DFT results

DFT-HSE06 gives a hexagonal Hg2SSe(10-10) slab (P63mc) (thickness t = 7.5 Å) a calculated smallest direct gap of 1.115 eV.
Experiment gives bulk Hf3S5Se (alloy, P-3m1) a band gap of 1.73 eV (300 K, optical absorption edge). HSE06@PBE gives a sheet of Hf3S5Se (R3) (1 layer) a calculated smallest direct gap of 2.727 eV.
Measurements on bulk YTaO4 (C2/c) find a band gap of 5.0 eV (transmittance). DFT (LDA) gives the (010) surface of M'-YTaO4 (P2/c) (5.5 Å film) a calculated smallest direct gap of 4.512 eV.
When HfO2 (phase not stated) is measured, the smallest direct gap is 5.9 eV. DFT-r2SCAN gives ferroelectric orthorhombic hafnium(IV) oxide a calculated smallest direct gap of 5.026 eV.
WC predicts that Tl3AsSe2S (Cm) has a calculated smallest direct gap of 0.623 eV.
DFT (LDA) predicts that a tetragonal Na4MgTe2Cl2(1 0 0) slab (I4/mmm) (thickness t = 8.8 Å) has a calculated smallest direct gap of 1.438 eV.
HSE06@PBE predicts that a two-dimensional (2D) nanosheet of monoclinic HfZrS4 (C2/m) (2L) has a calculated smallest direct gap of 2.007 eV.
Experiment gives Ge2SSe (alloy, Pnma) a smallest direct gap of 1.38 eV (polarised absorption and photoreflectance). PBE+rVV10L predicts that orthorhombic Ge2SSe (Pmc21) has a calculated smallest direct gap of 1.244 eV.